DFT results

compound  symmetry  case  experiment  method  remark  result
Rb2NaRhF6  Fm-3m, No. 225  -  -  HSE06@PBE  -  calculated min. direct gap 4.375 eV
Ga5As2Sb3  R-3m  -  -  PBEsol  -  lowest ω_opt(Γ) (< 0 if imaginary) 41.25 cm⁻¹
Sc8Si3C3  C2, No. 5  -  -  PBEsol  -  G_Hill 47.56 GPa; polycrystalline Young's modulus (Hill) 117.1 GPa; maximum zone-centre phonon frequency ω_max of the modelled cell 550.3 cm⁻¹; Poisson's ratio (Hill) 0.231; polycrystalline longitudinal sound velocity 6.288 km s⁻¹; S-wave velocity of the polycrystalline material 3.720 km s⁻¹
La2CF2  P-3m1, No. 164  -  -  r2SCAN+SOC  -  calculated VBM–CBM gap 1.00 eV
Sr3Sc2O6  I4/mmm  +2.4% biaxial strain in the (001) plane  -  PBEsol  doubtful: two programs disagree under PBEsol  E(ε) − E(0) 12.01 meV atom⁻¹
SrReF6  R-3  -  -  r2SCAN  -  cell length a 6.130 angstrom; c-axis lattice parameter 15.12 angstrom; crystal density 3.927 g/cm³; average nearest-neighbor distance 2.014 angstrom
ordered Mg0.25Hg0.75O  Pmmm, No. 47  -  -  r2SCAN  -  atomic volume 13.6 Å³/atom
BaPdO3  P63/mmc, No. 194  -  -  LAK  -  CBM effective mass 1.09 m_e
Sc2AgGa3  P3m1, No. 156  lattice fixed to that of Sc2CuGa3  -  LDA  -  DOS within ~0.2 eV of E_F 0.288 states/eV per atom
TlAuI2  C2/m  -  -  LDA  doubtful: it includes the strain energy of another functional's geometry  formation energy per atom -0.42 eV atom⁻¹
L12 Pd3Au  -  -  -  optB88-vdW  -  DOS within ~0.2 eV of E_F 1.341 states/eV per atom
Mg3BiI3  Pm, No. 6  -  -  PBEsol  -  formation energy per atom -0.78 eV atom⁻¹
ordered Cd0.2Hg0.8Te  I-4m2, No. 119  -  Cd0.2Hg0.8Te (alloy, F-43m): highest zone-centre phonon = 154.2 cm⁻¹ (film, 30 K, far-infrared reflectivity)  r2SCAN  without LO-TO splitting  maximum zone-center phonon frequency (no LO-TO splitting) 145 cm⁻¹
Cs6Au4BrCl  I4/mmm  -  -  HSE06  -  calculated VBM–CBM gap 2.02 eV
Ru4CuAl5  P4/mmm, No. 123  -  -  PET-OMat-S (machine-learned potential)  -  stiffness matrix element C44 104.8 GPa; Poisson's ratio (Hill) 0.272; polycrystalline longitudinal sound velocity 6.333 km s⁻¹; S-wave velocity of the polycrystalline material 3.545 km s⁻¹; θ_D from the mean sound velocity 493.1 K
CoIr5  P4/mmm  -  -  HSE06  -  magnetic moment 0.32 Bohr magnetons per atom